{"formula": "BiSbS3", "sg": "Cm", "case": "sheet, 1 layer", "xc": "PBE+D3(BJ)", "electron affinity [eV]": 5.11}
{"formula": "rhombohedral Sb2Se3", "sg": "R-3m", "case": "two-dimensional crystal, 1L", "experimental value": "Sb2Se3 (Pnma): electron affinity = 4.15 eV", "xc": "HSE06", "electron affinity [eV]": 4.70}
{"formula": "orthorhombic InGa2PSb2", "sg": "Imm2", "case": "(010)-oriented surface, 4.3 Å thick layer", "xc": "HSE06", "electron affinity [eV]": 3.94}
{"formula": "2H-WS2", "sg": "P63/mmc", "case": "sheet, 1 layer", "experimental value": "WS2 (R3m): electron affinity = 3.62 eV (film, 1 layer, inverse photoemission with UPS)", "xc": "LDA", "electron affinity [eV]": 4.00}
{"formula": "monoclinic Ag2CO3", "case": "(001)-oriented surface, 14.8 Å thick layer", "xc": "r2SCAN", "electron affinity [eV]": 5.38}
{"formula": "CuPt-ordered Ga0.5Al0.5As", "case": "(11-20)-oriented surface, 4.0 Å thick layer", "xc": "LDA", "electron affinity [eV]": 3.97}
{"formula": "monoclinic LaAsO3", "sg": "P21/m", "case": "(001)-oriented surface, 18.2 Å thick layer", "xc": "PBE", "electron affinity [eV]": 2.36}
{"formula": "Al3BN4", "case": "sheet", "xc": "PBEsol", "electron affinity [eV]": 2.44}